DFT results

When Sb$_2$Se$_2$Te [#160] (-1.2% uniaxial strain along [1-100]) is calculated with SevenNet-l3i5+D3(BJ) (machine-learned potential), the elastic strain energy is 0.455 meV per atom and the uniaxial normal stress (compression negative) is -0.434 GPa.

We ran PET-OMAD-S (machine-learned potential) on In4AlPBi4 [I-4m2] and found that its bulk modulus B is 40 GPa.

Experimentally, unstrained CdTe (F-43m) has a highest zone-centre phonon of 141 cm⁻¹ (Raman scattering). When cadmium telluride (+1.5% shear strain between [001] and [110]) is calculated with r²SCAN (remark: without LO-TO splitting), the ω$_{max}$(Γ) is 137 cm-1.

We ran HSE06 on GeSb2S2Te2 [R3m] and found that its calculated band gap is 0.15 eV.

We ran MACE-MPA-0 (machine-learned potential) on V$_2$AuCu [#123] and found that its softest optical mode frequency at q = 0 (negative if unstable) is 81.32 cm-1.

We ran rVV10 on ordered Bi$_2$Te$_{1.5}$S$_{1.5}$ [#31] (+2.25% shear strain between [010] and [100]) and found that its elastic strain energy is 0.058 meV per atom and its shearing stress is -0.005 GPa.

We ran HSE06 on In$_2$AlNSb$_2$ [#156] (remark: without LO-TO splitting) and found that its ω$_{max}$(Γ) is 696 cm-1.

We ran r²SCAN-L on ordered W$_{0.5}$Mo$_{0.5}$Ge$_2$ [#12] (remark: doubtful: it includes the strain energy of another functional's geometry) and found that its formation energy is 0.07 eV atom⁻¹.